Computed values

Crystal, Symmetry, Case, experiment, Theory, Remark, Average volume per atom [Å³ per atom]
triclinic C50H60N4S2, "P-1, no. 2", under 2 GPa pressure, "C50H60N4S2 (P-1) at ambient pressure: volume 9.71 Å³/atom (293 K, diffraction)", HSE06+D3(BJ), doubtful: the cell isn't fully relaxed, 8
tetragonal NiRb3O2, "P42/mnm, no. 136", +0.75% uniaxial strain parallel to [110], -, r2SCAN, -, 24